We ran G0W0 with spin-orbit coupling on rhombohedral NaTlCl2 in R-3m and found that its calculated band gap is 4.84 eV.
We ran HSE06 on hexagonal BeTe in P63mc and found that its calculated band gap is 2.90 eV. When BeTe (zincblende, F-43m) is measured, the band gap is 2.7 eV.
When cubic Na3As in Fm-3m is calculated with r2SCAN, the calculated band gap is 0.87 eV.
We ran r2SCAN on PdTiF6 in Fm-3m and found that its calculated band gap is 2.56 eV.
We ran r2SCAN on monoclinic RbMn3O6 in P2/m and found that its calculated band gap is 0.43 eV.
When orthorhombic SrInI3 in Cmcm is calculated with r²SCAN+rVV10, the calculated band gap is 3.08 eV.
We ran r²SCAN+rVV10 on hexagonal PbBrCl in P-62m and found that its calculated band gap is 3.13 eV.
We ran HSE06 on tetragonal KMnCrTe2 in I-4m2 and found that its calculated band gap is 1.44 eV.
When cubic perovskite KMnF3 in Pm-3m is calculated with HSE06, the calculated band gap is 5.11 eV.
We ran r²SCAN+rVV10 on Ca7N in R-3 and found that its calculated band gap is 0.00 eV.
We ran DD-r²SCANH with spin-orbit coupling on BaCa2(O2)3 in P63/mcm and found that its calculated band gap is 5.65 eV.
When hexagonal CsAu2Sb in P6222 is calculated with HSE06, the calculated band gap is 1.86 eV.